Simulation summary

According to r²SCAN, AlTi2Si3 (space group #38) has a resistivity ρ at 300 K of 20.8 uOhm cm.
At the r2SCAN+rVV10 level, Bi2SiO5 (space group Cmc21) shows a V/N of 13.7 Å3/atom.
According to r²SCAN, Mg2SrP2 (space group #164) has a phonon thermal conductivity κ_ph in the direction where it is highest, from the Boltzmann equation with r2SCAN at 300 K of 8.01 W/(m K).
According to evGW0 from r2SCAN, SnTiO4 (space group #65) has an evGW0 direct band gap of 4.07 eV.
According to r²SCAN, Ag2SO3 (space group #14) has a total magnetic moment per atom of 0.00 Bohr magnetons per atom.
At the HSE06 level, alpha-BeSO4 shows a calculated minimum direct band gap of 9.56 eV.
At the HSE06+D3 level, β-TaON shows a V/N of 10.4 Å3/atom. As measured, TaON (P21/c) has a volume of 10.76 Å³/atom (diffraction).
According to Boltzmann equation in r2SCAN+U, YCrO3 (space group Pnma) has an off-diagonal share of the phonon thermal conductivity at 300 K in an r2SCAN+U BTE calculation of 3.93 % and an average frequency-normalised phonon broadening at 300 K from r2SCAN+U Boltzmann transport calculations of 1.37 %.